With HSE, we obtain for Ba5Nb2O9(O2) (space group C2/c) a theoretical E$_{g}$ (direct) of 4.24 eV, a theoretical band gap in the presence of spin-orbit coupling of 4.23 eV, a ρ$_{calc}$ of 5.97 g/cm3 and a ΔE vs. competing phases of 10 meV per atom.
Calculations on monoclinic BaTe$_{2}$F$_{10}$ (space group #15) with HSE yield a theoretical E$_{g}$ (direct) of 6.74 eV.
Calculations on orthorhombic WO$_{2}$F$_{2}$ (space group #26) with HSE06+D3 yield a theoretical E$_{g}$ (direct) of 4.95 eV, a theoretical band gap in the presence of spin-orbit coupling of 3.92 eV, a ρ$_{calc}$ of 4.46 g/cm3 and a ΔE vs. competing phases of 54 meV per atom.
Calculations on monoclinic InGa$_{2}$P$_{3}$ (space group #9) with HSE yield a theoretical E$_{g}$ (direct) of 2.26 eV and a theoretical band gap in the presence of spin-orbit coupling of 2.21 eV.
Calculations on rhombohedral LiGe$_{3}$AsTe$_{5}$ (space group #160) with HSE yield a theoretical E$_{g}$ (direct) of 0.90 eV and a theoretical band gap in the presence of spin-orbit coupling of 0.50 eV.
Calculations on triclinic Cu$_{4}$Mo$_{5}$O$_{17}$ (space group #2) with HSE yield a theoretical E$_{g}$ (direct) of 1.70 eV.
Calculations on sulvanite Cu$_{3}$NbS$_{4}$ with HSE yield a theoretical E$_{g}$ (direct) of 3.12 eV and a theoretical band gap in the presence of spin-orbit coupling of 2.60 eV.
Calculations on tetragonal Ca$_{2}$TeS (space group #122) with HSE yield a theoretical E$_{g}$ (direct) of 3.41 eV and a theoretical band gap in the presence of spin-orbit coupling of 3.08 eV.
Calculations on tetragonal SrLa$_{2}$Ta$_{2}$N$_{6}$ (space group #139) with r²SCAN yield a theoretical E$_{g}$ (direct) of 0.43 eV.
As measured, Zn8O2(BO3)3(OH)3 (R32) has a density of 3.956 g/cm³ (X-ray density, X-ray diffraction). With r2SCANh, we obtain for rhombohedral Zn$_{8}$O$_{2}$(BO$_{3}$)$_{3}$(OH)$_{3}$ (space group #155) a theoretical E$_{g}$ (direct) of 4.13 eV, a ρ$_{calc}$ of 3.89 g/cm3 and a ΔE vs. competing phases of 28 meV per atom.
With HSE, we obtain for tetragonal AgCuHgGeTe$_{4}$ (space group #82) a theoretical E$_{g}$ (direct) of 0.22 eV and a theoretical band gap in the presence of spin-orbit coupling of 0.00 eV.
With HSE, we obtain for orthorhombic Na$_{2}$AuAs (space group #63) a theoretical E$_{g}$ (direct) of 0.82 eV and a theoretical band gap in the presence of spin-orbit coupling of 0.50 eV.
As measured, CuGaTe2 (I-42d) has a band gap of 1.23 eV (chalcopyrite) and a density of 5.99 g/cm³ (chalcopyrite). Calculations on chalcopyrite CuGaTe2 (space group I-42d) with HSE yield a theoretical E$_{g}$ (direct) of 1.33 eV, a theoretical band gap in the presence of spin-orbit coupling of 1.09 eV, a ρ$_{calc}$ of 5.83 g/cm3 and a ΔE vs. competing phases of -73 meV per atom.
Measurements on Mg2Si (Fm-3m) find a smallest direct gap of 2.17 eV. Calculations on β-Mg$_{2}$Si with r²SCAN yield a theoretical E$_{g}$ (direct) of 2.48 eV.
With HSE, we obtain for monoclinic LaGaTe$_{2}$ (space group #11) a theoretical E$_{g}$ (direct) of 1.57 eV and a theoretical band gap in the presence of spin-orbit coupling of 1.44 eV.
Calculations on trigonal Ga$_{3}$SiCN$_{3}$ (space group #156) with HSE yield a theoretical E$_{g}$ (direct) of 3.46 eV and a theoretical band gap in the presence of spin-orbit coupling of 3.45 eV.
Calculations on tetragonal Cu$_{2}$InAlSe$_{4}$ (space group #82) with HSE yield a theoretical E$_{g}$ (direct) of 1.51 eV and a theoretical band gap in the presence of spin-orbit coupling of 1.43 eV.
With HSE, we obtain for orthorhombic La$_{3}$InTe$_{6}$ (space group #58) a theoretical E$_{g}$ (direct) of 0.84 eV and a theoretical band gap in the presence of spin-orbit coupling of 0.59 eV.
Calculations on monoclinic BaP$_{3}$ (space group #12) with HSE yield a theoretical E$_{g}$ (direct) of 1.33 eV and a theoretical band gap in the presence of spin-orbit coupling of 1.20 eV.
When Lu2CdS4 (Fd-3m) is measured, the band gap is 2.5 eV (powder, 300 K, optical). With HSE, we obtain for spinel Lu$_{2}$CdS$_{4}$ a theoretical E$_{g}$ (direct) of 2.15 eV and a theoretical band gap in the presence of spin-orbit coupling of 2.10 eV.
Calculations on Cs2SnTe5 (space group I4/mcm) with HSE yield a theoretical E$_{g}$ (direct) of 1.26 eV and a theoretical band gap in the presence of spin-orbit coupling of 1.18 eV.
Calculations on Bi2Sb2Te3Se3 (space group R3m) with r2SCAN+rVV10 yield a theoretical E$_{g}$ (direct) of 0.40 eV.
With HSE, we obtain for tetragonal MgCdSi$_{2}$P$_{4}$ (space group #82) a theoretical E$_{g}$ (direct) of 2.09 eV and a theoretical band gap in the presence of spin-orbit coupling of 2.08 eV.
Calculations on orthorhombic NaLiBeF$_{4}$ (space group #62) with HSE yield a theoretical E$_{g}$ (direct) of 9.97 eV.
Calculations on orthorhombic Mg$_{2}$GaPN$_{4}$ (space group #31) with HSE yield a theoretical E$_{g}$ (direct) of 4.07 eV, a theoretical band gap in the presence of spin-orbit coupling of 4.07 eV, a ρ$_{calc}$ of 3.89 g/cm3 and a ΔE vs. competing phases of 32 meV per atom.
Calculations on triclinic Ag$_{18}$Bi$_{5}$TaSe$_{18}$ (space group #1) with HSE yield a theoretical E$_{g}$ (direct) of 0.72 eV.
Calculations on tetragonal Hf$_{3}$GeO$_{8}$ (space group #121) with HSE yield a theoretical E$_{g}$ (direct) of 6.57 eV, a ρ$_{calc}$ of 9.44 g/cm3 and a ΔE vs. competing phases of 16 meV per atom.
With HSE, we obtain for tetragonal Ba$_{5}$OS$_{4}$ (space group #79) a theoretical E$_{g}$ (direct) of 3.32 eV and a theoretical band gap in the presence of spin-orbit coupling of 3.18 eV.
With HSE, we obtain for tetragonal SrMoO$_{4}$ a theoretical E$_{g}$ (direct) of 5.24 eV.
Experimentally, SrTa2O6 (Pnma) has a band gap of 4.4 eV (orthorhombic). Calculations on alpha-SrTa$_{2}$O$_{6}$ with r2SCANh yield a theoretical E$_{g}$ (direct) of 4.68 eV, a theoretical band gap in the presence of spin-orbit coupling of 4.65 eV, a ρ$_{calc}$ of 7.68 g/cm3 and a ΔE vs. competing phases of -30 meV per atom.
Calculations on orthorhombic Li$_{2}$HgSiSe$_{4}$ (space group #31) with HSE yield a theoretical E$_{g}$ (direct) of 2.45 eV and a theoretical band gap in the presence of spin-orbit coupling of 2.34 eV.
Calculations on Ti(NO3)4 (space group P21/c) with HSE yield a theoretical E$_{g}$ (direct) of 4.72 eV.